First-principles data

Compound & Symmetry & System & lab value & Method & Volume per atom [A^3/atom] \\
\hline
AgCdF₃ & R3c & - & - & r²SCAN & 15 \\
Cs$_{2}$HfF$_{6}$ & Amm2, no. 38 & - & Cs2HfF6 (P-3m1): volume 19.65 Å³/atom (diffraction) & r²SCAN & 19 \\
Cs$_{2}$LiAlCl$_{6}$ & Fm-3m, no. 225 & - & - & HSE06 & 26 \\
C15 CsBi$_{2}$ & - & - & - & r²SCAN & 39 \\
Mg$_{2}$Ga & I4$_{1}$/amd, no. 141 & - & Mg2Ga (P-62c): volume 20.15 Å³/atom (diffraction) & r²SCAN & 20 \\
K$_{2}$LaNb$_{2}$O$_{7}$ & I4/mmm, no. 139 & - & - & r²SCAN & 14 \\
CaMgPb$_{2}$ & Fm-3m, no. 225 & - & - & GGA-PBEsol & 27 \\
ScTi$_{3}$C$_{4}$ & Pm-3m, no. 221 & - & - & r²SCAN & 11 \\
Mg$_{3}$Ir$_{2}$H$_{3}$ & P3m1, no. 156 & - & - & r²SCAN & 12 \\
LiLuIn$_{2}$ & Fm-3m, no. 225 & - & - & r²SCAN & 23 \\
Ba2CdWO6 & C2/m & - & - & HSE06 & 15 \\
CsHfF$_{5}$ & P4/m, no. 83 & - & - & r2SCAN+rVV10 & 20 \\
Ba3BiN & P63/mmc & - & - & r2SCAN+rVV10 & 34 \\
BiSbBr$_{2}$ & C2/m, no. 12 & - & - & r2SCAN+D4 & 35 \\
SrCaAg$_{2}$I$_{6}$ & R-3, no. 148 & - & - & r2SCAN+rVV10 & 40 \\
NiSiP$_{2}$ & I-42d, no. 122 & - & - & r²SCAN & 17 \\
RbBO$_{2}$ & Fd-3m, no. 227 & - & RbBO2 (R-3c): volume 16.12 Å³/atom (293 K, diffraction) & r²SCAN & 11 \\
Li$_{2}$MoO$_{4}$·H$_{2}$O & P2$_{1}$, no. 4 & - & - & GGA-PBEsol & 12 \\
NaMgSb & Pnma, no. 62 & - & NaMgSb (P4/nmm): volume 27.57 Å³/atom (diffraction) & r²SCAN & 26 \\
NaSnN & P63mc & - & volume 17.44 Å³/atom (220 K, diffraction) & r²SCAN & 17 \\
NaLiZnCl$_{4}$ & Pna2$_{1}$, no. 33 & - & - & r2SCAN+rVV10 & 24 \\
CrRuP$_{4}$ & P2/m, no. 10 & - & - & r²SCAN & 15 \\
Cu$_{2}$TlGa$_{5}$ & P4/nmm, no. 129 & - & - & r²SCAN & 18 \\
CdGaPS & Pmn2$_{1}$, no. 31 & - & - & HSE06 & 23 \\
Cd1 O6 Pb2 W1 & R3̄, rhombohedral & ISPIN = 1 & - & HSE06 & 14 \\
Pd3AuTl2Se & R-3m & - & - & r2SCAN+rVV10 & 20 \\
Na$_{2}$Li$_{2}$TiS$_{4}$ & I-42m, no. 121 & - & - & r2SCAN+rVV10 & 24 \\
KTcO$_{3}$ & Pm-3m, no. 221 & - & - & r²SCAN & 12 \\
InSiHS & P-3m1, no. 164 & - & - & r2SCAN+rVV10 & 21 \\
α-B2O3 & P3121 & - & volume 9.05 Å³/atom (diffraction) & r2SCAN+rVV10 & 9 \\
LaReCN2 & P4/mmm & - & - & r²SCAN & 13 \\
Tl4AuTe2I & I4/mcm & - & - & r²SCAN & 34 \\